Calculated properties

With SevenNet-0 (machine-learned potential), we obtain for BaCuMnSe3 in P21/m a Hill shear modulus of 15.34 GPa, an E_VRH of 40.93 GPa, an isotropic Poisson ratio (VRH) of 0.334, a vL (polycrystal) of 3.313 km/s, a polycrystalline transverse sound velocity of 1.655 km/s and a θD from the mean sound velocity of 190.7 K.

With SevenNet-0 (machine-learned potential), we obtain for tetragonal silver indium selenide in P42/m a Hill shear modulus of 2.00 GPa, an E_VRH of 5.26 GPa, a C11 of 8.86 GPa, a C12 of -0.79 GPa, a C13 of 2.24 GPa and a C33 of 25.46 GPa.

Calculations on tetragonal EuCuSH in P4/nmm with SevenNet-l3i5 (machine-learned potential) yield a Hill shear modulus of 34.01 GPa, an E_VRH of 88.02 GPa, a C11 of 121.8 GPa, a C12 of 34.82 GPa, a C13 of 54.25 GPa and a C33 of 111.1 GPa.

With r2SCAN, we obtain for tetragonal lanthanum niobate in I41/amd a Hill shear modulus of 36.21 GPa, an E_VRH of 98.58 GPa, a C11 of 204.5 GPa, a C12 of 52.45 GPa and a C13 of 77.91 GPa.

With PET-OMat-S (machine-learned potential), we obtain for hexagonal titanium diboride in P6/mmm (constrained to the CrB2 lattice) a Hill shear modulus of 338.0 GPa, an E_VRH of 788.5 GPa, a C11 of 835.1 GPa, a C12 of 152.7 GPa, a C13 of 208.5 GPa and a C33 of 735.1 GPa. When TiB2 (P6/mmm) is measured, the C12 is 49 GPa (by resonant ultrasound spectroscopy, on a single crystal). When unstrained TiB2 (P6/mmm) is measured, the shear modulus is 238 GPa (typical polycrystalline ceramic, density 4.48 g/cm3), the Young's modulus is 510 GPa (fibre), the C11 is 654.5 GPa (single crystal, 300 K, rectangular parallelepiped resonance), the C13 is 95.25 GPa (single crystal, 300 K) and the C33 is 440 GPa (single crystal).

With SevenNet-0 (machine-learned potential), we obtain for orthorhombic ZrAu3 in Pmmn a Hill shear modulus of 15.11 GPa, an E_VRH of 43.66 GPa, an isotropic Poisson ratio (VRH) of 0.445, a vL (polycrystal) of 3.189 km/s, a polycrystalline transverse sound velocity of 1.002 km/s and a θD from the mean sound velocity of 127.7 K.

With PET-MAD-S 1.6 (machine-learned potential), we obtain for orthorhombic Mg5Zn3 in Cmmm a Hill shear modulus of 23.23 GPa, an E_VRH of 60.11 GPa, an isotropic Poisson ratio (VRH) of 0.294, a vL (polycrystal) of 4.725 km/s, a polycrystalline transverse sound velocity of 2.553 km/s and a θD from the mean sound velocity of 320.8 K.

With r2SCAN, we obtain for trigonal CaTlO6I in P312 a Hill shear modulus of 40.57 GPa, an E_VRH of 106.3 GPa, a C11 of 198.8 GPa, a C12 of 114.9 GPa and a C13 of 50.13 GPa.

With MACE-MPA-0 (machine-learned potential), we obtain for tetragonal LuNiSi in I41md a Hill shear modulus of 36.29 GPa, an E_VRH of 97.98 GPa, a C11 of 130.8 GPa, a C12 of 85.65 GPa, a C13 of 98.10 GPa and a C33 of 169.5 GPa.

With PET-OMat-S (machine-learned potential), we obtain for L12 PtCo3 a Hill shear modulus of 100.5 GPa, an E_VRH of 234.7 GPa, a C11 of 199.8 GPa, a C12 of 76.79 GPa, a C44 of 139.6 GPa and an isotropic Poisson ratio (VRH) of 0.168.

With PET-MAD-S 1.6 (machine-learned potential), we obtain for orthorhombic PbCdSn2Se4 in Imma a Hill shear modulus of 24.04 GPa, an E_VRH of 62.41 GPa, a maximum phonon frequency at Γ (simulation cell) of 148.2 1/cm, an E − E(P2/m ordering) of -0.146 meV/atom, an isotropic Poisson ratio (VRH) of 0.298 and a vL (polycrystal) of 3.518 km/s.

Calculations on Ti2NbN3 in Immm with PET-MAD-S 1.6 (machine-learned potential) yield a Hill shear modulus of 130.6 GPa, an E_VRH of 336.5 GPa, an isotropic Poisson ratio (VRH) of 0.288, a vL (polycrystal) of 8.265 km/s, a polycrystalline transverse sound velocity of 4.506 km/s and a θD from the mean sound velocity of 696.2 K.

With PET-OMat-S (machine-learned potential), we obtain for trigonal PdNi3Ge2 in P3m1 a Hill shear modulus of 29.46 GPa, an E_VRH of 82.95 GPa, a C11 of 231.0 GPa, a C12 of 183.1 GPa, a C13 of 117.7 GPa and a C33 of 145.8 GPa.

With PET-MAD-S 1.6 (machine-learned potential), we obtain for orthorhombic WRuIr2O8 in Cmm2 a Hill shear modulus of 100.0 GPa, an E_VRH of 263.3 GPa, an isotropic Poisson ratio (VRH) of 0.316, a vL (polycrystal) of 6.043 km/s, a polycrystalline transverse sound velocity of 3.132 km/s and a θD from the mean sound velocity of 471.9 K.

Calculations on hexagonal Co6NbSi4 in P-6m2 with PET-OMat-S (machine-learned potential) yield a Hill shear modulus of 110.0 GPa, an E_VRH of 281.1 GPa, a C11 of 343.6 GPa, a C12 of 145.7 GPa, a C13 of 141.4 GPa and a C33 of 348.0 GPa.

Calculations on monoclinic SnGe in P21 with r2SCAN yield a Hill shear modulus of 35.77 GPa, an E_VRH of 85.64 GPa, an isotropic Poisson ratio (VRH) of 0.197, a HV (empirical estimate) of 5.402 GPa and a vL (polycrystal) of 3.933 km/s.